First-principles data

PET-OMat-S (machine-learned potential) predicts that IrRuZnGa (F-43m) has a volume of 14.0 Å³ per atom.

SevenNet-0 (machine-learned potential) predicts that Mo3Pt5 (P4/mmm) has a formation energy per atom of -0.39 eV per atom.

DFT-PBEsol predicts that HfZr₂CrC₄ (P1̄, triclinic) (P-1 order) has a volume of 11.5 Å³ per atom.

r2SCAN+D3(BJ) gives ordered W₀.₇₅Mo₀.₂₅S₂ (Imm2, orthorhombic) (at 4 GPa) (remark: doubtful) an electron band mass of 0.52 m_0.

DFT (r2SCAN) predicts that Pt₃Al₄ (R3̄m, rhombohedral) has a D_calc of 10.65 g/cm3, a mean distance to the closest neighbouring atom of 2.533 Å, a lattice parameter a of 4.255 Å, a lattice parameter c of 20.68 Å and an average Pt-site bond length (first coordination sphere) of 2.747 Å.

r2SCAN-L gives VMnFeMg (P4/nmm, tetragonal) (remark: doubtful) a mean density of states in a window of roughly ±0.4 eV centred on EF of 0.858 states/eV per atom, a spin polarization P close to the Fermi level of -25.08 % and a largest local spin magnetic moment μ_spin of 3.286 μB.

PET-OMat-S (machine-learned potential) gives Pt₂CuAl₄ (C2/m, monoclinic) a volume of 14.8 Å³ per atom.

DFT (r2SCAN) predicts that BaAuP (P6̄m2, hexagonal) (+1.5% uniaxial strain along [0001]) has a computed bandgap energy of 0.00 eV.

DFT (LDA) gives Sb (P63/mmc) a mean density of states in a window of roughly ±0.2 eV centred on EF of 0.658 states/eV per atom and a mean Fermi speed of 11.30 10⁵ m/s.

DFT (r2SCAN) predicts that KAlSe₂ (I4/mcm, tetragonal) (-1.2% biaxial strain in the (001) plane) has an electron band mass of 0.24 m_0.

MACE-MPA-0 (machine-learned potential) predicts that Ir₄HgTl₃ (P4/mmm, tetragonal) has a compression modulus of 163 GPa.

DFT (r2SCAN) predicts that rosiaite-type PbSb₂O₆ has a computed bandgap energy of 2.49 eV. When it is measured, the band gap is 3.54 eV (powder, UV-vis diffuse reflectance).

DFT (LDA) predicts that MgZnBiSbN₄ (Pc, monoclinic) (+2% biaxial strain in the (001) plane) has a computed lowest direct bandgap of 1.528 eV.

DFT (r2SCAN) gives Rb₂Pb₂AsP (R3m, rhombohedral) a computed bandgap energy of 0.60 eV.

DFT (LDA) gives Pt7Ir (Fm-3m) (remark: doubtful: it includes the strain energy of another functional's geometry) a formation energy per atom of 0.04 eV per atom.

DFT (r2SCAN) predicts that Hf₂ZrCrN₄ (Pmmm, orthorhombic) has a volume of 11.2 Å³ per atom.